First-principles data

r2SCANh predicts that monoclinic Cu₂SiTe₃ (Cc) has an average volume per atom of 25.9 Å³/atom. HSE06+D3 gives Sb4Te3S3 (Pmc21) an average volume per atom of 27.8 Å³/atom. GGA-PBEsol gives Pm3Er (P63/mmc) an average volume per atom of 31.8 Å³/atom. r2SCAN0 predicts that alpha′H-C2S (Pnma) has an average volume per atom of 12.6 Å³/atom. Experiment gives it a volume of 13.72 Å³/atom (diffraction). r2SCAN meta-GGA gives orthorhombic Sr₃PdP₄ (Immm) an average volume per atom of 24.6 Å³/atom. r2SCAN meta-GGA predicts that cubic ordered Mg₀.₁₂₅Zn₀.₈₇₅Se (F4̄3m) has an average volume per atom of 23.1 Å³/atom. r2SCAN meta-GGA predicts that cubic HfMoRe₂ (Fm3̄m) has an average volume per atom of 16.1 Å³/atom. r2SCAN meta-GGA gives ThRh5P2 (Immm) an average volume per atom of 15.5 Å³/atom. r2SCAN meta-GGA gives tetragonal Ti₂VIn (P4/mmm) an average volume per atom of 17.4 Å³/atom. r2SCAN meta-GGA gives monoclinic yttrium digermanate (P2₁/c) an average volume per atom of 13.9 Å³/atom. Experimentally, Y2Ge2O7 (P43212) has a volume of 13.01 Å³/atom (295 K, diffraction). GGA-PBEsol predicts that tetragonal Sc₂Ni₂Sn (P4/mbm) has an average volume per atom of 16.4 Å³/atom. Experimentally, Sc2Ni2Sn (P4/mbm) has a volume of 17.00 Å³/atom (diffraction). r2SCAN+U gives CeCdV2O8 (I-4m2) an average volume per atom of 13.5 Å³/atom. r2SCAN meta-GGA gives Mn3Ru (P4/mmm) an average volume per atom of 13.9 Å³/atom. r2SCAN meta-GGA predicts that monoclinic Hf₂ZrC₂ (C2/m) has an average volume per atom of 15.2 Å³/atom. r2SCAN meta-GGA predicts that Fe3B2 (P4/mbm) has an average volume per atom of 8.8 Å³/atom. r2SCAN meta-GGA gives tetragonal BaY₂PdO₅ (P4/mbm) an average volume per atom of 13.9 Å³/atom. As measured, it has a volume of 13.78 Å³/atom (diffraction). HSE06 hybrid DFT predicts that GeMoO4 (C2/m) has an average volume per atom of 10.1 Å³/atom. r2SCAN meta-GGA gives cubic Sc₂OsPb (Fm3̄m) an average volume per atom of 19.5 Å³/atom. r2SCAN+U gives monoclinic Li₂NiO₂F (C2/m) an average volume per atom of 8.3 Å³/atom. r2SCAN meta-GGA gives orthorhombic Au₅ZnIn (Cmcm) an average volume per atom of 18.1 Å³/atom. r2SCAN+rVV10 gives CuMg2AlSe4 (I-42m) an average volume per atom of 23.6 Å³/atom. optB86b-vdW predicts that Ti3Mn (Fm-3m) has an average volume per atom of 14.8 Å³/atom. r2SCAN meta-GGA gives orthorhombic Y₂AuSi₃ (Fddd) an average volume per atom of 19.8 Å³/atom. HSE06 hybrid DFT gives hexagonal La2O2S (P-3m1) an average volume per atom of 19.7 Å³/atom. In experiments on it, the volume is 19.70 Å³/atom (diffraction).